Calculated properties

| Crystal | Symmetry | Case | experimental value | Theory | Remark | Result |
|---|---|---|---|---|---|---|
| rhombohedral B6P | R-3m, rhombohedral | - | - | PBEsol+D3(BJ) | - | V/N 8.5 A^3/atom |
| HfS2 | P-3m1 | on the lattice of PtS2 | - | BEEF-vdW | doubtful: it relaxed to a cell whose proportions differ from the given one's by over 8% | C33 40.81 GPa; C44 10.54 GPa; ν_VRH 0.232 |
| monoclinic C2H6Cd | P2_1/c, monoclinic | - | - | DFT (LDA) | doubtful: it includes the strain energy of another functional's geometry | ΔHf -0.02 eV atom⁻¹ |
| Rb2MgMnF6 | P4/mmm | +1.5% biaxial strain in the (001) plane, other dimensions held | - | DFT-PBEsol | not the ground state | largest single-site spin moment (m_max) 4.129 μ_B; strain energy 2.992 meV per atom; mean biaxial stress (tension positive) 2.271 GPa |
| tetragonal IrPdSi2 | P4mm, tetragonal | - | - | DFT-PBEsol | - | ΔHf -0.59 eV atom⁻¹ |
| rhombohedral Co2Ni2RuSi10 | R3m, rhombohedral | biaxial ε∥ = -3.6%, (0001) plane | - | DFT-PBEsol | - | density of states N(E) averaged over approximately EF ± 0.4 eV 0.265 states/eV per atom; strain energy 36.70 meV per atom; mean biaxial stress (tension positive) -11.79 GPa |
| stannite-type Ag2GeS4Zn | - | - | band gap = 2.5 eV (tetragonal) | DFT-HSE06 | - | calculated lowest direct band-gap energy E_dir 1.753 eV |
| monoclinic Cs2CuSe3SnTe | Cm, monoclinic | - | - | DFT-r2SCAN | - | magnetic moment 0.12 μB per atom |
| triclinic C2H8ClN5O | P-1, triclinic | under uniaxial strain of -4.5% in the [001] direction | - | HSE06+D3(BJ) | doubtful | mh* (harmonic average over directions) 6.051 mₑ |
| orthorhombic CrGe4NiY2 | Amm2, orthorhombic | - | - | DFT-PBEsol | not the ground state | ΔHf -0.53 eV atom⁻¹ |
| tetragonal BaHO2V | P4/mmm, tetragonal | - | - | AM05 | - | magnetic moment 0.00 μB per atom |
| tetragonal Ni8Zn | I4/mmm, tetragonal | - | - | DFT-PBEsol | - | cell parameter a 7.395 angstrom; unit-cell parameter c 3.487 angstrom; mass density 9.316 g/cm³; mean distance to the closest neighbouring atom 2.437 angstrom; shortest Ni nearest-neighbour distance 2.430 angstrom; maximum distance from Ni to its first-shell neighbors 2.500 angstrom |
| trigonal MoSe2Te2Ti | P3m1, trigonal | at 1.5 gigapascals | - | r2SCAN+rVV10 | - | V/N 23.1 A^3/atom |
| YSH | P-6m2 | - | - | DFT-r2SCAN | - | ΔHf -1.79 eV atom⁻¹ |
| Y4IrNi3 | I4/mmm | - | - | DFT-r2SCAN | - | V/N 19.4 A^3/atom |
| B19 AuTi martensite | - | under uniaxial strain of +0.75% in the [010] direction | unstrained AuTi (Pm-3m): volume = 17.23 Å³/atom (diffraction) | DFT-PBEsol | - | V/N 16.3 A^3/atom |
| trigonal Ga2P3Sb | P3m1, trigonal | with the lattice vectors of Ga2AlP3 | - | DFT-PBEsol | - | mean distance to the closest neighbouring atom 2.328 angstrom; Sb-site bond length averaged over the 4 nearest neighbours 2.563 angstrom |
| trigonal MoS2Se2Ti | P3m1, trigonal | - | - | PBEsol+DMFT | - | calculated band-gap energy 0.00 eV |
| tetragonal CoFeTa10 | I4/mmm, tetragonal | - | - | DFT-r2SCAN | - | mass density 15.74 g/cm³; mean distance to the closest neighbouring atom 2.778 angstrom; cell parameter a 4.549 angstrom; unit-cell parameter c 19.62 angstrom; d_avg (Ta site to first-shell neighbours) 2.972 angstrom |
| orthorhombic Al2Co4MgMn | Pmmm, orthorhombic | - | - | DFT-r2SCAN | doubtful | mass density 6.355 g/cm³; mean distance to the closest neighbouring atom 2.462 angstrom; cell parameter a 2.958 angstrom; length of lattice vector b 4.027 angstrom; unit-cell parameter c 8.092 angstrom; Mg-site bond length averaged over the 14 nearest neighbours 2.699 angstrom |
| orthorhombic CdPbSe3Sn | Imm2, orthorhombic | - | - | DFT-PBEsol | - | ΔHf -0.47 eV atom⁻¹ |
| rhombohedral S8Ti3Zr | R-3m, rhombohedral | - | - | r2SCAN+D3(BJ) | - | mh* (harmonic average over directions) 0.267 mₑ |
| orthorhombic Cs2S2Se | Cmc2_1, orthorhombic | under uniaxial strain of -3% in the [001] direction | - | DFT-PBEsol | - | calculated band-gap energy 1.07 eV |
| monoclinic BiTaTe4 | C2/m, monoclinic | - | - | r2SCAN+D3(BJ) | - | mass density 7.781 g/cm³; mean distance to the closest neighbouring atom 2.847 angstrom; cell parameter a 14.63 angstrom; length of lattice vector b 3.988 angstrom; unit-cell parameter c 7.468 angstrom; angle β between the conventional lattice vectors a and c 118.1 deg |
| tetragonal Np2Te5 | P4_2/nmc, tetragonal | under uniaxial strain of +1.5% in the [110] direction | - | DFT-PBEsol | - | mean transverse strain ε_trans -0.544 % |
| Co4ZnGa3 | R-3m | - | - | DFT-HSE06 | - | V/N 11.4 A^3/atom |
| SrLu2HfO6 | R-3 | +1% biaxial strain in the (0001) plane | - | DFT-PBEsol | - | strain energy 2.551 meV per atom; mean biaxial stress (tension positive) 3.028 GPa |
| Sn4GeSiC2 | Pm | - | - | TM | - | density of states N(E) averaged over approximately EF ± 0.2 eV 0.229 states/eV per atom |
| tetragonal CS2 | P4_2/mnm, tetragonal | at 4 gigapascals | - | HSE06+D3 | - | calculated lowest direct band-gap energy E_dir 3.259 eV |
| Rb3K2HgSb2 | R-3m | - | - | DFT-HSE06 | - | density of states N(E) averaged over approximately EF ± 0.2 eV 0.427 states/eV per atom |
| cubic PdRuV6 | Pm-3, cubic | - | - | DFT-PBEsol | - | V/N 13.2 A^3/atom |
| tetragonal O6PbSrTi2 | I-42m, tetragonal | at 4 gigapascals | Pb0.5Sr0.5TiO3 (alloy): optical gap = 3.55 eV (film) | GW (G₀W₀@PBEsol) | - | calculated band-gap energy 3.58 eV |